Calculated properties

| Crystal | Space group | Case | Functional | Mean atomic volume [Å^3/atom] | lab value |
|---|---|---|---|---|---|
| La2Zn3Al5 | P4mm | no spin | r2SCAN | 20.0 | - |
| Ti5O9(SO4) | P-1 | - | HSE06 | 11.6 | - |
| Sm3Os | Pnma | - | r2SCAN | 28.3 | - |
| CoGa2O4 | Fd-3m | - | r2SCAN | 10.4 | - |
| ScFeCo4ZnGa | I4_1md | - | PBEsol | 11.8 | - |
| Sr3UO6 | P2_1/c | - | r2SCAN+U | 16.2 | volume = 16.09 Å³/atom (diffraction) |
| Ti3Zn4Al5 | Pmmm | - | PBEsol | 14.8 | - |
| MoN2H2 | P6_3/mmc | - | r2SCAN+rVV10 | 8.0 | - |
| KLi2Ba4Fe2H15 | P-3m1 | - | r2SCAN | 12.4 | - |
| Al4SiC2 | Fd-3m | - | r2SCAN | 13.9 | - |
| SbNOF6 | P-1 | - | r2SCAN+rVV10 | 13.3 | - |
| CuHgCdAlTe4 | I-4 | - | r2SCAN+rVV10 | 30.6 | - |
| MoB2S4 | R-3m | - | r2SCAN+rVV10 | 15.6 | - |
| AlAs3Te6 | Pm | - | HSEsol | 27.6 | - |
| Sr2Hg2Nb3O10 | I4/mmm | - | r2SCAN+rVV10 | 14.9 | - |
| MgZrFe4 | F-43m | - | r2SCAN | 14.4 | - |